crystal & symmetry & case & theory & remark & result & observed \\
\hline
antifluorite Rb2O & - & - & LAK & - & calculated least direct gap 2.28 eV & - \\
Ga2Y & P6/mmm & - & r²SCAN & - & lattice constant a 4.176 Å; lattice constant c 4.135 Å & a = 4.197, c = 4.094 Å (polycrystal, powder X-ray diffraction) \\
fayalite (Fe2SiO4) & - & - & BLYP & - & spin moment of Fe 3.34 μB & ordered moment 4 μB (for Fe, 4.2 K, Fe II site) \\
pyrophanite (MnTiO3) & R-3 & - & HSE06 & - & calculated least direct gap 3.76 eV & - \\
rock-salt YbSe & Fm-3m & - & revTPSS & - & elastic constant C33 162 GPa; elastic constant C44 29.9 GPa; elastic constant C66 29.9 GPa & - \\
In2Li2GeSe6 & Cc & on the r2SCAN+rVV10 structure & DD-RSH-CAM with spin-orbit coupling & - & calculated band gap 2.60 eV & band gap 2.3 eV \\
T′-phase CuNd2O4 & - & on the r2SCAN+U structure & r2SCAN with its own U and V & 4f moments left out & spin moment of Cu 0.70 μB & ordered moment 0.46 μB (for Cu, 80 K, neutron powder diffraction) \\
K2EuGeSe5 & P21/c & - & r2SCAN0 & - & calculated band gap 2.99 eV & band gap 1.84 eV (monoclinic) \\
rhombohedral TiF3 & - & - & r²SCAN & - & volume 14.4 Å³/atom & volume 14.53 Å³/atom (diffraction) \\
AuCu3-type Pd3Lu & - & - & PBEsol & - & volume 16.2 Å³/atom & volume 16.43 Å³/atom (diffraction) \\
Th3P4-type La3Se4 & - & - & LAK & - & magnetic moment 0.10 μB/atom & - \\
Ni3TeO6 & R3 & - & RPBE & - & calculated band gap 0.44 eV & optical gap 2.6 eV (roughly, the onset of strong interband transitions, at 4.2 and 300 K, from optical transmittance, on a single crystal) \\
monticellite (MgCaSiO4) & Pnma & - & RPBE & - & elastic constant C33 194 GPa; elastic constant C44 51.3 GPa; elastic constant C66 45.7 GPa & - \\
CdSiP2 & I-42d & - & OFR2 & - & bulk modulus 82 GPa & bulk modulus 97 GPa (chalcopyrite) \\
CoF2 & P42/mnm & - & r²SCAN & - & lattice constant a 4.663 Å; lattice constant c 3.185 Å & a = 4.695, c = 3.179 Å (rutile) \\
CdCl2 & R-3m & on the r2SCAN+rVV10 structure & G0W0 and the Bethe-Salpeter equation, for the lowest exciton, which may be dark or indirect & estimated for the indirect exciton, with the direct one at 5.51 eV & calculated optical gap 5.32 eV & band gap 6.4 eV (single crystal, near-normal-incidence reflectance) \\
Na3Sn2ClF6 & R-3c & on the r2SCAN structure & G0W0 from r2SCAN & - & calculated least direct gap 5.97 eV & - \\
cubic PbCsCl3 & Pm-3m & - & HSE06+D3 & - & isotropic shear modulus 10.8 GPa; isotropic Young's modulus 28.3 GPa; isotropic Poisson's ratio 0.314; elastic constant C11 60.1 GPa; elastic constant C12 8.0 GPa; elastic constant C13 8.0 GPa & shear modulus 5.67 GPa (cubic perovskite, single crystal, 323 K, isotropic Hill average from single-crystal elastic constants, ultrasonic pulse), Poisson's ratio 0.373 (cubic perovskite, 323 K, Hill average of single-crystal constants, pulse ultrasonic elastic constants) \\
FeSi-type RuGe & - & - & HSEsol & - & calculated band gap 0.60 eV & band gap 0.15 eV (B20 cubic, ceramic, electrical resistivity) \\
HgIn2Se4 & I-4 & on the r2SCAN+rVV10 structure & r2SCANh & - & calculated band gap 1.52 eV & band gap 1.45 eV \\
chalcopyrite CdSiAs2 & - & - & PBEsol & - & static dielectric constant 16.1 & - \\
theta-Fe4Al13 & C2/m & - & vdW-DF3-opt2 & - & spin moment of Fe 0.00 μB & - \\
UN & Fm-3m & - & HSE06+D3 & - & volume 14.3 Å³/atom & volume 14.62 Å³/atom (diffraction) \\
hexagonal TaSi2 & - & - & r2SCAN+rVV10 & - & lattice constant a 4.770 Å; lattice constant c 6.548 Å & a = 4.781 Å (hexagonal) \\